Crystal & Symmetry & System & Functional & Remark & Magnetic moment [μ_B/atom] & observed \\
\hline
C₁₂H₃₆Cl₁₂O₆S₆Tc₃ & P1̄ & pressurized to 3 GPa & PBEsol+SOC & - & 0.12 & - \\
Al3 Fe4 Mn1 & P4/mmm & +2% uniaxial deformation along [001], cell otherwise fixed & LDA & doubtful: the cells may be in different spin or electronic states, so their differences needn't come from the stated change & 0.29 & - \\
Ag2 Fe1 O6 Se2 & R3̄m & - & HSE06 & not the ground state & 0.36 & - \\
Au3Ni4 & C2/m & spins ferromagnetic & r2SCAN & - & 0.37 & - \\
Ge2 Pd3 Ru1 Si2 & P4mm & - & MGGAC & - & 0.07 & - \\
Mg1 Mn1 O2 & P2₁/m & +0.75% shear, axes [100] and [010] & PBEsol & - & 0.00 & - \\
Fe4 Mn3 & I4/mmm & - & r2SCAN & - & 1.74 & - \\
Al3 Fe2 Ru1 & P4/mmm & - & LDA & - & 0.21 & - \\
C15 ZrFe2 & Fd-3m & -1% biaxial strain in the (001) plane & AM05 & - & 0.97 & ZrFe2 (Fd-3m): net moment = 1.15 μB/atom (at 4.2 K, from the saturation magnetisation, on a single crystal) \\
Ge4 Pt1 V2 & R3̄m & at the lattice parameters of PtNi₂Ge₄ & HSE06 & - & 0.64 & - \\
Co1 Rh5 & P3̄m1 & (0001) plane strained biaxially by +0.5% & PBEsol & - & 0.32 & - \\
Co2 Ga2 Ir2 Mn1 Zn1 & P4mm & - & PBEsol & - & 0.50 & - \\
Ge2 U1 & Cmmm & (100) in-plane biaxial strain of +4.5%, no out-of-plane cell relaxation & HSE06 & - & 0.64 & unstrained Ge2 U1 (orthorhombic, ferromagnetic, Cmmm): saturation moment per atom = 0.4667 μB \\
Al1 Fe3 Nb2 & P4/mmm & - & LDA & - & 0.15 & - \\
Cs1 Mo1 O6 S1 & P312 & - & PBEsol+SOC & - & 0.08 & - \\
Co2 Lu1 Ni1 & P4/mmm & - & PBEsol & - & 0.64 & - \\
H3 Pu1 & P6₃/mmc & - & PBEsol & - & 1.24 & - \\
VSn3S6Se2 & C2 & - & PBEsol & - & 0.08 & - \\
Cr2 Ge2 Sc1 & I4/mmm & (001) plane strained biaxially by -0.5% & PBEsol & - & 0.00 & - \\
Al1 Fe2 & P3̄m1 & - & PBEsol & - & 1.38 & - \\
Ba1 Co1 O2 & Cmme & (010) plane strained biaxially by +0.75% & HSE06 & - & 0.00 & - \\
murdochite-type Mg₆MnO₈ & - & - & r2SCAN & - & 0.20 & - \\
Ba1 Eu4 Y4 & I4/mmm & - & PBEsol+U+SOC & - & 3.35 & - \\
Ir1 La1 O6 Sb1 & P312 & (0001) plane strained biaxially by -4.5% & SCAN & - & 0.11 & - \\